Computed values

[HSE06@PBE] Zr3Si3N8 [No. 146], -4.5% (0001) biaxial strain, out-of-plane dimension fixed: calculated Eg = 4.14 eV
[DFT-PBE] Al2PBi [No. 166], biaxially strained by -2.4% in the (0001) plane: D(EF) = 0.392 states/eV per atom, mean magnitude of the group velocity on the Fermi surface = 11.04 10⁵ m/s
[DFT-PBE] hexagonal CsMgCl3 [No. 194]: calculated smallest direct gap = 5.108 eV [observed: band gap = 8.5 eV]
[rVV10] Sn2Sb2O5 [P-3m1]: density ρ = 6.249 g cm⁻³, average nearest-neighbor distance ⟨dNN⟩ = 2.397 Å, cell length a = 3.596 Å, length of lattice vector c = 13.31 Å, average distance from the Sn site to its 6 nearest neighbors = 2.542 Å
[PET-OMat-S (machine-learned potential)] Rb2PdTe2 [No. 71], biaxially strained by -1.5% in the (001) plane (remark: without LO-TO splitting): highest optical phonon frequency at Γ = 194 cm^-1
[vdW-DF-cx] VNbS4 [No. 187] (remark: doubtful): net spin moment = 0.15 Bohr magnetons per atom
[DFT-PBEsol] γ-Y2Si2O7 [No. 14]: average volume per atom = 12.8 Å³/atom [observed: Y2Si2O7 (C2/m): volume = 12.91 Å³/atom (100 K, diffraction)]
[DFT-PBEsol] anatase (TiO2): hole effective mass (harmonic mean over directions) = 1.409 mₑ [observed: hole mass = 0.8 m_e (anatase, 298 K)]
[DFT-PBEsol] Mn3Fe3Ga2 [C2/m], +2.4% biaxial strain in the (010) plane, other dimensions held (remark: doubtful): strain energy = 15.28 meV per atom
[MACE-MPA-0+D3(BJ) (machine-learned potential)] MgZnSe2 [No. 160]: lowest optical-branch frequency at the BZ center (negative for an imaginary mode) = 47.88 cm^-1
[DFT (r2SCAN)] CuAl7 [No. 12], biaxially strained by -3.6% in the (001) plane (remark: doubtful): strain energy = 24.02 meV per atom
[DFT-PBE] Ni2AlGe [Fm-3m]: density ρ = 7.278 g cm⁻³, average nearest-neighbor distance ⟨dNN⟩ = 2.524 Å, cell length a = 5.829 Å, average distance from the Al site to its 8 nearest neighbors = 2.524 Å
[DFT-PBEsol] Ga [Cmce], +1.6% uniaxial strain along [010]: longest Ga bond length in the first coordination shell = 2.774 Å, average transverse strain = -0.319 %
[LAK] HfZrW2Mo2 [No. 44] (remark: doubtful: it includes the strain energy of another functional's geometry): enthalpy of formation = -0.10 eV per atom
[PBE+D3(BJ)] W2MoReSe8 [No. 156], biaxially strained by -1.5% in the (10-10) plane: length of lattice vector c = 25.00 Å, density ρ = 9.293 g cm⁻³, average nearest-neighbor distance ⟨dNN⟩ = 2.520 Å, shortest bond length from Re to its first coordination sphere = 2.516 Å, longest Re bond length in the first coordination shell = 2.530 Å, strain component in the direction normal to (10-10) = 0.396 %
[revPBE] Ti2CuAl [Pmmm] (remark: doubtful): mean magnitude of the group velocity on the Fermi surface = 3.030 10⁵ m/s
[DFT-PBE] rhombohedral KIO3, initial structure: R3m: enthalpy of formation = -0.89 eV per atom [observed: KIO3 (P1): formation enthalpy = -501.4 kJ/mol (298 K)]
[Stillinger-Weber (force field)] CdZn2SSe2 [No. 156]: average volume per atom = 23.5 Å³/atom
[MACE-MPA-0+D3(BJ) (machine-learned potential)] SrHfO3 [No. 127]: enthalpy of formation = -3.64 eV per atom [observed: SrHfO3 (Pnma): formation enthalpy = -1784 kJ/mol (298 K, Kubaschewski's thermochemical tables)]
[PET-OMat-S (machine-learned potential)] Cd4P6ICl [No. 5]: average volume per atom = 24.1 Å³/atom
[PET-OMat-S+D3(BJ) (machine-learned potential)] Sc3Al2N5 [No. 166], biaxially strained by +1.6% in the (0001) plane: average volume per atom = 10.3 Å³/atom
[DFT (LDA)] Pb3HfZr2S9 [No. 156] (remark: doubtful: it includes the strain energy of another functional's geometry): enthalpy of formation = -1.24 eV per atom
[PW91] 3C-GaP: calculated Eg = 1.58 eV [observed: band gap = 2.25 eV (zincblende, 300 K)]
[optB88-vdW] Hf2Rh [No. 140] (remark: without LO-TO splitting): highest optical phonon frequency at Γ = 218 cm^-1